Compound  Symmetry  System  Method  Remark  Result  lab value
LiBi  R-3m, #166  -  PBEsol  -  mean density of states in a window of roughly ±0.2 eV centred on E_F 0.377 states/eV per atom; average v_F 9.596 10⁵ m/s  -
ZnWN2  P63mc, #186  pressure: 5 GPa  mBEEF  -  mean density of states in a window of roughly ±0.2 eV centred on E_F 0.025 states/eV per atom  -
Ga2AlP3  Cm, #8  pressure: 4 GPa  r2SCAN  -  d_max from P to its first coordination shell 2.343 angstrom; ΔV/V_0 -4.038 %  -
Nb2GaC  R-3m, #166  -  PBEsol+SOC  doubtful: it includes the strain energy of another functional's geometry  formation enthalpy -0.53 eV atom⁻¹  -
BiSbSe3  P21/m  -  r2SCAN  -  formation enthalpy -0.32 eV atom⁻¹  -
AgBiF4  Pmn21, #31  -  PET-MAD-S 1.6 (machine-learned potential)  -  V/N 14.2 A^3/atom  -
B19 TiPd  Pmma, #51  -  CHGNet 0.3.0 (machine-learned potential)  -  V/N 15.6 A^3/atom  TiPd (Pm-3m): volume 16.08 Å³/atom (diffraction)
2H delafossite AgAlO2  -  shear strain of +2.25% between the [0001] and [11-20] directions  HSE06  -  electron effective mass 0.51 m_e  -
Co6AlGaSi4  P6/mmm, #191  -  HSE06  doubtful  formation enthalpy -0.26 eV atom⁻¹  -
Mo8Cr  I4/mmm  +2% biaxial strain in the (001) plane, other dimensions held  HSE12s  -  mean density of states in a window of roughly ±0.2 eV centred on E_F 0.464 states/eV per atom  -
HfNbSiGe  P21/m  -  PET-OMat-S (machine-learned potential)  -  arithmetic mean of the Voigt and Reuss shear moduli 71.95 GPa; Hill Young's modulus E_H 185.8 GPa; VRH Poisson's ratio 0.291; aggregate compressional wave velocity V_P 5.188 km/s; polycrystalline transverse sound velocity 2.817 km/s; θ_D from elastic constants 363.6 K  -
GaAl2BAs4  Imm2  -  LDA  -  mean density of states in a window of roughly ±0.2 eV centred on E_F 0.317 states/eV per atom  -
Ba2Pb4HfO8  I4/mmm, #139  -  HSE06  -  theoretical E_gap 1.80 eV  -
GaAlSe2  P-6m2, #187  -  PBEsol+D3(BJ)  -  electron effective mass 0.57 m_e  -
SrPb4Se4S  Immm  -  PBEsol  -  V/N 28.2 A^3/atom  -
C6H18Cr2N12  R-3, #148  +1.6% uniaxial strain parallel to [1-100]  HSE06  -  electron effective mass 2.98 m_e  -
LiCuAl2Se2S2  C2, #5  -  HSE06  -  theoretical E_gap 3.36 eV  -
BaPb3O4  Cmmm, #65  -  PBEsol+D3(BJ)  doubtful: the gap is so narrow that the bands may be inverted  reciprocal of the direction-averaged inverse hole effective mass 0.107 m_e  -
TiW2NbCo8  P3m1  -  PBEsol  -  magnetization M 0.16 μB/atom  -
Hf6HgBi2  P-62m, #189  -  HSEsol  -  mean density of states in a window of roughly ±0.2 eV centred on E_F 0.414 states/eV per atom  -
Cu3Co2PtNi2  Fmmm  -  EAM (force field)  without LO-TO splitting  maximum zone-center phonon frequency (no LO-TO splitting) 303 cm^-1  -
PdTl6  P4/mmm  -  HSE06  -  mean density of states in a window of roughly ±0.2 eV centred on E_F 0.400 states/eV per atom  -
NaGeBi  P63mc, #186  -  PET-OMat-S (machine-learned potential)  -  formation enthalpy -0.08 eV atom⁻¹  -
Nb8Ti3AlMo4  Pm-3m, #221  -  MACE-MPA-0 (machine-learned potential)  -  arithmetic mean of the Voigt and Reuss shear moduli 27.17 GPa; Hill Young's modulus E_H 77.11 GPa; elastic tensor component C11 236.4 GPa; elastic tensor component C12 120.0 GPa; elastic tensor component C44 15.39 GPa; VRH Poisson's ratio 0.419  -
ScHfIrCo  F-43m, #216  (110)-plane biaxial strain: -1%  MACE-MPA-0 (machine-learned potential)  -  V/N 16.3 A^3/atom  -
Ti2MnFeIr2Al2  P-4m2, #115  fixed Hf2MnFeIr2Al2 cell  HSE06  -  theoretical E_gap 0.00 eV  -
Mg2ZnCdO4  P-1  -  r2SCAN  -  threshold energy for strong absorption (10 per micrometer) 3.751 eV; R(589 nm) 11.64 %; RI at 589 nm 2.035; extinction coefficient at 589 nm 0.000; RI at 193 nm 2.047; extinction coefficient at 193 nm 0.704  -
TiGaBr6  R-3, #148  -  GAM  -  formation enthalpy -0.89 eV atom⁻¹  -
C4H2N10O7  Pc, #7  pressure: 3 GPa  rVV10  -  a-axis lattice constant 7.584 angstrom; lattice parameter b 7.876 angstrom; c 8.410 angstrom; calculated density 2.268 g/cm^3; average nearest-neighbor distance ⟨d_NN⟩ 1.247 angstrom; distance from carbon to the closest atom in its first coordination shell 1.306 angstrom  C4H2N10O7 (Pc): a = 7.8 Å (single crystal, 173 K, single-crystal XRD, on the paper's own axes)
RuPt6Ag3  P3m1, #156  -  MACE-MPA-0 (machine-learned potential)  -  elastic tensor component C44 21.82 GPa; VRH Poisson's ratio 0.381; aggregate compressional wave velocity V_P 3.843 km/s; polycrystalline transverse sound velocity 1.688 km/s; θ_D from elastic constants 224.9 K  -
Fe3CoPd4  P4/mmm, #123  -  N12  -  mean density of states in a window of roughly ±0.2 eV centred on E_F 0.853 states/eV per atom; spin polarization near the Fermi level -71.66 %; largest single-site spin moment (m_max) 2.798 μB  -
C7H9NO2S  P1, #1  -  HSE06+D3(BJ)  -  theoretical E_gap 5.13 eV  -